{"formula": "VMoO5 (vanadyl molybdate)", "sg": "Pnma, No. 62", "xc": "hybrid DFT (HSE06)", "calculated least direct gap [eV]": 1.70, "experiment": "VMoO5 (P4/n): optical gap = 0.9 eV (direct allowed plot, lower of two edges, photoacoustic spectroscopy)"}
{"formula": "ordered Ga0.75Al0.25N", "sg": "Cmc21, No. 36", "xc": "hybrid DFT (HSE06)", "calculated least direct gap [eV]": 3.80, "experiment": "Ga0.75Al0.25N (alloy, P63mc): band gap = 3.95 eV (film, 106 nm, 300 K, spectroscopic ellipsometry)"}
{"formula": "C14 Al2Hf(11-21) surface", "sg": "P63/mmc, No. 194", "xc": "DFT (r2SCAN)", "surface energy [J/m²]": 1.86}
{"formula": "Ag2S4SiZn", "sg": "Pc, No. 7", "xc": "DFT (r2SCAN)", "remark": "no self-trapped carrier was found", "hole self-trapping energy [eV]": 0.00}
{"formula": "Hg10MgS8TcTe4", "sg": "P1, No. 1", "xc": "r2SCAN+rVV10", "density [g/cm³]": 7.18, "energy above competing phases [meV/atom]": 173, "cohesive energy [eV/atom]": 2.32, "states at Fermi level [per eV per atom]": 0.02}
{"formula": "TlY(C2O4)2·4H2O", "sg": "I41/a, No. 88", "xc": "r2SCAN+rVV10", "hole self-trapping energy [eV]": 1.14, "depth of the self-trapped hole's level [eV]": 2.74}
{"formula": "NOPa", "sg": "Pnma, No. 62", "xc": "hybrid DFT (HSE06)", "calculated band gap [eV]": 3.17}
{"formula": "AuHgMn", "sg": "P4mm, No. 99", "xc": "DFT (r2SCAN)", "formation energy [eV per atom]": -0.13}
{"formula": "ordered Sn0.5Si0.5O2", "sg": "I41/amd, No. 141", "xc": "r2SCAN+rVV10", "formation energy [eV per atom]": -2.38}
{"formula": "Y2Zn16Al", "sg": "R3m", "xc": "DFT (r2SCAN)", "bulk modulus [GPa]": 96}
{"formula": "Na2MoO4", "sg": "P-1", "case": "(1-10) surface", "xc": "DFT (r2SCAN)", "surface energy [J/m²]": 0.34}
{"formula": "AlCdGeInP4", "sg": "I-4, No. 82", "xc": "hybrid DFT (HSE06)", "volume [Å³ per atom]": 22.7}